ordered GaP0.6As0.4 in R3m was studied in PBEsol, where its cell volume per atom equals 21 Å³ per atom.

Al2B3As5 in R3m was studied in MACE-MPA-0 (machine-learned potential), where its cell volume per atom equals 18 Å³ per atom.

Y4Pd4AlBi in P4/m was studied in PET-OMAD-S (machine-learned potential), where its cell volume per atom equals 21 Å³ per atom.

BaPbTi2O6 in P4/mmm (at 15 GPa) was studied in PET-OMAD-S (machine-learned potential), where its cell volume per atom equals 11 Å³ per atom.

Os (osmium) in P63/mmc (under uniaxial strain of -2% in the [11-20] direction) was studied in LDA, where its cell volume per atom equals 14 Å³ per atom. In experiments on unstrained Os (P63/mmc), the volume is 13.98 Å³/atom (diffraction).

LuYAl2O6 in Fm-3m (at 8 GPa) was studied in revTPSS, where its cell volume per atom equals 10 Å³ per atom.

CoAg2Cu5 in P3m1 (-0.75% uniaxial strain along [1-100]) was studied in WC, where its cell volume per atom equals 13 Å³ per atom.

Within SevenNet-0 (machine-learned potential), PbSrTi2O6 in P4mm is found to have a cell volume per atom of 13 Å³ per atom.